Calculated properties

* Cu2SSe2Si (Cmc21): B3LYP average volume per atom 21.0 Å³/atom
* La3N2Sb (Pmmn): DFT (r2SCAN) average volume per atom 24.6 Å³/atom
* intermetallic La2Zn15Al2 (R-3m): DFT (r2SCAN) average volume per atom 16.4 Å³/atom
* lutetium zirconium oxide (Lu3ZrO) (Pm-3m): r²SCAN+rVV10 average volume per atom 21.0 Å³/atom
* copper(I) chromite (P63/mmc): r²SCAN+U average volume per atom 10.9 Å³/atom [lab value: volume 10.92 Å³/atom (diffraction)]
* zirconium iron germanide (Zr2Fe3Ge) (P63/mmc): DFT (r2SCAN) average volume per atom 15.1 Å³/atom
* Ge4S3Se (P-1): r²SCAN+rVV10 average volume per atom 21.8 Å³/atom
* Bi4S3Te3 (R3m): rev-vdW-DF2 average volume per atom 30.3 Å³/atom
* bismuth iridium oxide (Bi6IrO12) (R-3): DFT (r2SCAN) average volume per atom 15.2 Å³/atom
* rucklidgeite (PbBi2Te4) (R-3m): vdW-DF3-opt2 average volume per atom 34.4 Å³/atom
* intermetallic Ni2Pt7 (P-31m): DFT (r2SCAN) average volume per atom 14.6 Å³/atom
* AsO5Ta (Pnma): r²SCAN+rVV10 average volume per atom 15.7 Å³/atom
* perovskite thulium chromite: r²SCAN+U average volume per atom 10.6 Å³/atom
* Tl3SbBr6 (P21/c): HSE06+D3 average volume per atom 35.4 Å³/atom
* strontium niobium oxide (Sr2Nb5O9) (P4/mmm): r²SCAN+rVV10 average volume per atom 12.9 Å³/atom [lab value: volume 12.90 Å³/atom (293 K, diffraction)]
* calcium lanthanum nitride (Ca2LaN) (I4/mmm): DFT (r2SCAN) average volume per atom 27.8 Å³/atom